Calculated properties

[RPBE] hexagonal Nb2SSe3 (space group P-6m2), biaxial ε∥ = +1.5%, (0001) plane: computed energy band gap = 0.00 eV
[r2SCAN+rVV10] BiSb3Se2Te4, sheet, +0.8% uniaxial strain in its plane, at right angles to a shortest lattice vector: electron affinity (EA) = 4.31 eV
[rev-vdW-DF2] rhombohedral MgGeTi2O6 (space group R3): crystallographic density Dx = 4.334 g/cm³, ⟨dNN⟩ = 1.939 angstrom, unit-cell parameter a = 5.175 angstrom, c lattice constant = 14.31 angstrom, mean bond length between the Ti site and its 6 nearest neighbours = 1.997 angstrom
[EAM (force field)] trigonal intermetallic Co3Ni4Cu3 (space group P3m1), biaxial ε∥ = -1%, (0001) plane: V/N = 11.2 Å³/atom
[rigid-ion Morse (force field)] monoclinic ZrSnSi2O8 (space group Pm): V/N = 10.4 Å³/atom
[SevenNet-0 (machine-learned potential)] rhombohedral bismuth ruthenium iron oxide Bi2RuFeO6 (space group R3) (remark: without LO-TO splitting): highest-frequency Γ mode without LO–TO splitting = 508 cm⁻¹
[PBE] cubic sodium lanthanum hafnium oxide NaLaHf2O6 (space group Fm-3m): crystallographic density Dx = 7.373 g/cm³, ⟨dNN⟩ = 2.223 angstrom, unit-cell parameter a = 8.213 angstrom, shortest interatomic distance involving Hf = 2.053 angstrom
[GW (G₀W₀@LDA)] hexagonal BN, biaxial ε∥ = +2%, (0001) plane: computed minimum direct band gap = 4.763 eV; vs observed: BN (hexagonal (layered), P63/mmc): smallest direct gap 6.42 eV (film, 300 K, photocurrent excitation spectroscopy)
[PET-OMat-S (machine-learned potential)] rhombohedral cesium bismuth niobium chloride Cs4BiNbCl12 (space group R-3m): elastic modulus C44 = 1.91 GPa, Poisson's ratio from the Hill-averaged bulk and shear moduli = 0.262, vL (polycrystal) = 1.612 km/s, aggregate shear-wave velocity VS = 0.916 km/s, ΘD (elastic) = 90.80 K
[PBEsol] tetragonal Sr2H2ClBr (space group P4mm): compression modulus = 41 GPa
[PET-MAD-S 1.6 (machine-learned potential)] orthorhombic niobium aluminum boride NbAlB4 (space group Pmmm), biaxial ε∥ = +1.2%, (100) plane: strain-induced change in total energy = 3.576 meV per atom, average in-plane normal stress (+ tensile, − compressive) = 5.383 GPa
[HSE06] Sb2S3, two-dimensional (2D) nanosheet: electron affinity (EA) = 4.91 eV
[PBE] MoS2, sheet, +2% uniaxial strain along a shortest lattice vector, other dimensions held: E_vac − E_VBM = 5.87 eV
[LDA] hexagonal zirconium nitride ZrN (space group P63/mmc): lowest ω_opt(Γ) (< 0 if imaginary) = 128.1 cm⁻¹
[PBEsol] tetragonal zirconium hafnium oxide ZrHfO4 (space group I-4m2) (remark: doubtful): Δn (ne − no) = -0.036
[LDA] hexagonal AlBN2 (space group P-6m2): computed energy band gap = 2.26 eV
[revPBE] Ti3Al (space group P63/mmc) (remark: doubtful: it includes the strain energy of another functional's geometry): E_f = -0.28 eV/atom; vs observed: formation enthalpy -100 kJ/mol
[PBE+D3(BJ)] trigonal Al2GaSb2As (space group P3m1): compression modulus = 56 GPa
[PBE+D3(BJ)] 1T-TiTe2, constrained to the HfTe2 lattice (remark: doubtful): (ρλ)_c = 52.60 10⁻¹⁶ Ω m²
[PBE] orthorhombic SnSiO4 (space group Cmmm), uniaxial [001] strain of -0.5%: computed energy band gap = 1.81 eV
[r2SCAN] beta-MoB, external pressure of 2.5 GPa: V/N = 10.3 Å³/atom; vs observed: MoB (I41/amd) at ambient pressure: volume 10.23 Å³/atom (diffraction)
[PET-OMat-S (machine-learned potential)] hexagonal Ge3Sn3N8 (space group P-6) (remark: without LO-TO splitting): highest-frequency Γ mode without LO–TO splitting = 812 cm⁻¹
[r2SCAN] trigonal Mg2SiO4 (space group P-3m1), external pressure of 7.5 GPa: V/N = 9.8 Å³/atom; vs observed: Mg2SiO4 (Pnma) at ambient pressure: volume 10.37 Å³/atom (298 K, diffraction)
[HSE03] CuPt-ordered In2PAs, +3% biaxial strain in (0001), no Poisson relaxation (remark: doubtful: the gap is so narrow that the bands may be crossed or inverted): computed energy band gap = 0.13 eV
[PBEsol] Sc2InAlO6 (space group R3), -2% biaxial strain in the (0001) plane: V/N = 10.7 Å³/atom
[LDA] Sr2H3I (space group P-3m1), -2% uniaxial strain along [1-100]: V/N = 18.1 Å³/atom
[optB88-vdW] Nb2Mo2SSe7 (space group P3m1), +1% biaxial strain in the (0001) plane: computed energy band gap = 0.00 eV
[MACE-MPA-0 (machine-learned potential)] 312 MAX phase Ti3C2Ge, biaxial ε∥ = +1.5%, (0001) plane (remark: without LO-TO splitting): highest-frequency Γ mode without LO–TO splitting = 652 cm⁻¹; vs observed: unstrained Ti3C2Ge (P63/mmc): highest zone-centre phonon 664 cm⁻¹ (highest Raman-active mode, A1g, Raman spectroscopy)
[RPBE+D3] monoclinic indium lithium selenide InLiSe (space group C2/m), external pressure of 4 GPa: electronic density of states near the Fermi level (within about 0.4 eV) = 0.144 states/eV per atom
[rigid-ion Morse (force field)] hexagonal BaSnGe3O9 (space group P-6c2): V/N = 16.0 Å³/atom; vs observed: volume 15.04 Å³/atom (diffraction)
[r2SCAN] trigonal zirconium tantalum carbide ZrTa2C3 (space group P-3m1), biaxial ε∥ = +1.2%, (0001) plane: strain along the (0001) plane normal = -0.763 %
[PBEsol] monoclinic cobalt hafnium zirconium silicide Co4HfZrSi4 (space group C2/m): minimum first-shell coordination distance d_min of Co = 2.220 angstrom, longest Co bond length in the first coordination shell = 2.228 angstrom